| Compound | Symmetry | System | Method | Remark | Result | measured |
|---|---|---|---|---|---|---|
| MgZn3O4 | Cmcm | - | DFT-r2SCAN | - | computed direct gap E$_{g}$^dir 1.92 eV | Mg0.25Zn0.75O (alloy, wurtzite, P63mc): band gap 3.8 eV (film, 300 K, optical absorption) |
| RbBa3Ir6O19 | R3 | neutral O vacancy, O-rich | DFT-r2SCAN | - | formation enthalpy 0.32 eV | - |
| C$_{3}$In$_{2}$S$_{6}$Zr$_{6}$ | R-3 | - | DFT-r2SCAN | - | magnetic moment 0.00 Bohr magnetons per atom | - |
| beta-MgMoO4 | C2/m | - | DFT-HSE06 | - | computed direct gap E$_{g}$^dir 5.23 eV; computed energy gap including spin-orbit interaction 5.20 eV | band gap 4.97 eV (single crystal, optical absorption edge) |
| orthorhombic ZnNiTcO<sub>4</sub> | C222<sub>1</sub>, #20 | (001) surface, on: cation | r²SCAN+U | with the H2O split | H$_{2}$O adsorption energy (ΔE$_{ads}$) at a cationic metal or metalloid center -1.39 eV; adsorption energy difference (CO minus H$_{2}$O) at a metal or metalloid cation site 0.26 eV | - |
| Al$_{5}$In$_{4}$Sb$_{9}$ | I-4m2 | - | r²SCAN+rVV10 | - | volume 31.5 A^3/atom | - |
| Ge$_{2}$Si$_{3}$ | P4$_{1}$2$_{1}$2 | - | DFT-HSE06 | - | computed direct gap E$_{g}$^dir 2.36 eV; computed energy gap including spin-orbit interaction 1.87 eV | - |
| Ni$_{18}$Ta$_{8}$Zr | I4/mmm | - | DFT-r2SCAN | - | modulus of rigidity (G) 84 GPa; Young's modulus of elasticity 225 GPa | - |
| Ga$_{3}$InS$_{5}$ | C2 | - | r²SCAN+rVV10 | - | formation energy -0.74 eV/atom | - |
| C$_{3}$Nb$_{4}$Tl$_{2}$ | P-3m1 | - | r²SCAN+rVV10 | - | magnetic moment 0.00 Bohr magnetons per atom | - |
| Al$_{4}$C$_{2}$SSe | I-4 | - | DFT-r2SCAN | - | volume 15.8 A^3/atom | - |
| BiCl$_{3}$S$_{4}$W$_{2}$ | P312 | (0001) slab | DFT-r2SCAN | - | E$_{surf}$ 0.02 J/m² | - |
| GaAl6Sb7 | R3 | - | DFT-HSE06 | - | computed bandgap 1.70 eV | - |
| C$_{2}$HfW | P6$_{3}$/mmc | single copper impurity atom | DFT-r2SCAN | - | enthalpy of dissolution per Cu atom 3.27 eV; copper solution energy E$_{sol}$ at saturation 3.27 eV; Cu solute misfit volume ΔV 9.6 Å^3; excess of the dissolution enthalpy at saturation over its element-referenced value 0.00 eV | - |
| PbTiO3 | R-3 | - | DFT-HSE06 | - | volume 18.5 A^3/atom | PbTiO3 (P4mm): volume 12.67 Å³/atom (158 K, diffraction) |
| Y8O7(O2)5 | P-1 | - | r²SCAN+rVV10 | - | weighted surface energy γ̄ (Wulff shape) 1.05 J/m²; Wulff area ratio A$_{hkl}$/A$_{total}$ for the dominant form 53 %; degree of flatness of the equilibrium particle shape 1.96; elongation of the equilibrium crystal habit 1.28; sphericity of the equilibrium crystal shape 0.77; formation energy E$_{f}$ of 5 nm NPs -3.005 eV/atom | - |